{"formula": "CuScGe", "sg": "No. 189", "xc": "r²SCAN", "atomic volume [Å^3/atom]": 16.1}
{"formula": "GaO2H", "sg": "No. 160", "experiment": "GaO2H (Pnma): volume = 8.19 Å³/atom (diffraction)", "xc": "r²SCAN", "atomic volume [Å^3/atom]": 8.8}